{"compound": "Sr4MgTi3O10", "space_group": "I-4m2", "method": "PBEsol", "mass density [g/cm³]": 4.819, "mean NN distance [Å]": 2.093, "a-axis lattice constant [Å]": 3.880, "cell length c [Å]": 31.06, "minimum Ti–neighbor distance d_min [Å]": 1.836}
{"compound": "tantalum(V) oxide (Ta2O5)", "space_group": "Cm", "method": "r2SCAN", "calculated E_g^dir [eV]": 3.615, "experiment": "Ta2O5 (Amm2): band gap = 4.0 eV (powder, diffuse reflectance)"}